First-principles data

When monoclinic Pd3AuCu [C2/c, No. 15] is calculated with EAM (force field), the V/N is 14.7 A^3/atom.
We ran MS2 on tetragonal RbSn2Br5 [I4/mcm, No. 140] and found that its computed E_g is 2.47 eV. Experiment gives RbSn2Br5 (I4/mcm) an optical gap of 3.08 eV (powder, 295 K, diffuse reflectance).
When monoclinic Sr5N2SeS [Cm, No. 8] is calculated with DFT-r2SCAN, the directionally averaged hole effective mass (harmonic mean) is 2.035 mₑ, the Hill-averaged shear modulus G_H is 24.35 GPa, the polycrystalline Young's modulus (Hill) is 62.75 GPa, the ΔH_mix relative to Sr5N2S2 (C2/m) and Sr5N2Se2 (C2/m) is 2.028 meV/atom, the Poisson's ratio (Hill) is 0.288 and the speed of sound (longitudinal, polycrystalline) is 4.469 km s⁻¹.
When monoclinic Pd2AsTe [P2_1/c, No. 14] is calculated with PET-OMat-S (machine-learned potential) (remark: without LO-TO splitting), the highest-frequency Γ mode without LO–TO splitting is 187 cm⁻¹.
We ran DFT-r2SCAN on a neutral Mg-site vacancy in rhombohedral MgIn2SnO6 [R3, No. 146] (40-site supercell) and found that its average outward relaxation of the first-neighbor shell around the defect is 0.138 Å and its max. displacement of host atoms is 0.212 Å.
We ran DFT-PBEsol on a Bi atom occupying a Ru lattice site in cubic RuO2 [Pa-3, No. 205] (12.5% Bi doping) and found that its density of states N(E) averaged over approximately E_F ± 0.4 eV is 0.579 states/eV per atom.
We ran HISS+SOC on a (11-20)-oriented trigonal NiAuSnSb surface [P3m1, No. 156] (4.1 Å thick) and found that its computed E_g is 0.00 eV.
We ran PBEsol+DMFT on a (111)-oriented cubic Co6BSn2 surface [Fm-3m, No. 225] (4.3 Å thick) and found that its maximum dynamically screened moment of a d shell in the paramagnetic state is 0.862 Bohr magnetons, its largest equal-time local magnetic moment of any d shell is 1.588 Bohr magnetons and its quasiparticle mass enhancement is 2.743.
When a Cu atom occupying a Mg lattice site in tetragonal Mg2Cd3S4Te [I-4m2, No. 119] (10% Cu doping) is calculated with DD-r2SCANH, the net μ_spin per cell is 1 Bohr magnetons and the largest local magnetic moment (spin contribution) is 0.589 Bohr magnetons.
When the (001) surface of Ti6Ru5Ir [Immm] (12.9 Å film) is calculated with DFT-HSE06, the computed E_g is 0.00 eV.
We ran DFT-r2SCAN on Ca2Ni2Ga3 [C2/m] and found that its density of states N(E) averaged over approximately E_F ± 0.2 eV is 0.385 states/eV per atom.
When cubic KNbO3 [Pm-3m, No. 221] is calculated with DFT-HSE06, the incompressibility is 203 GPa. Experimentally, KNbO3 (Amm2) has a bulk modulus of 142 GPa (high-pressure X-ray diffraction).